Simulation summary

β-MoSi2 [P6222] | GGA-PBE (remark: without LO-TO splitting) | highest zone-center phonon 405 cm-1 [experimental value: MoSi2 (I4/mmm): highest zone-centre phonon 440 cm⁻¹ (Raman scattering)]
SnO2 [P6222], on the lattice of TiO2 | GGA-PBE (remark: without LO-TO splitting) | highest zone-center phonon 915 cm-1 [experimental value: unstrained SnO2 (rutile, P42/mnm): highest zone-centre phonon 779.5 cm⁻¹ (powder, 80 K, Raman spectroscopy)]
B2 Ru1 [Pmmn], -1% axial strain in the [001] direction | GGA-PBEsol (remark: without LO-TO splitting) | highest zone-center phonon 823 cm-1
Cu2 Ga1 O4 Sc1 [C2/m] | SevenNet-l3i5+D3(BJ) (machine-learned potential) (remark: without LO-TO splitting) | highest zone-center phonon 685 cm-1
Ni3 O6 Se1 [R3] | SevenNet-0 (machine-learned potential) (remark: not the ground state; without LO-TO splitting) | highest zone-center phonon 658 cm-1
Ru1 Si2 [Fm-3m], at the lattice parameters of CoSi2 | optB88-vdW (remark: without LO-TO splitting) | highest zone-center phonon 376 cm-1
Ag4 As1 I1 [I4/mmm] | LDA (remark: without LO-TO splitting) | highest zone-center phonon 221 cm-1
Ag1 Lu1 [Pm-3m] | MACE-MPA-0 (machine-learned potential) (remark: without LO-TO splitting) | highest zone-center phonon 91 cm-1
Mg2AsI [R3m] | PET-MAD-S 1.6 (machine-learned potential) (remark: without LO-TO splitting) | highest zone-center phonon 358 cm-1
Al2 Li1 Rh1 [Fm-3m] | GGA-PBE (remark: without LO-TO splitting) | highest zone-center phonon 442 cm-1
CoPt2Ni9 [P4/mmm] | PET-OMat-S (machine-learned potential) (remark: without LO-TO splitting) | highest zone-center phonon 268 cm-1
Bi1 Ca1 K1 O6 Zr1 [F-43m] | GGA-PBEsol (remark: without LO-TO splitting) | highest zone-center phonon 802 cm-1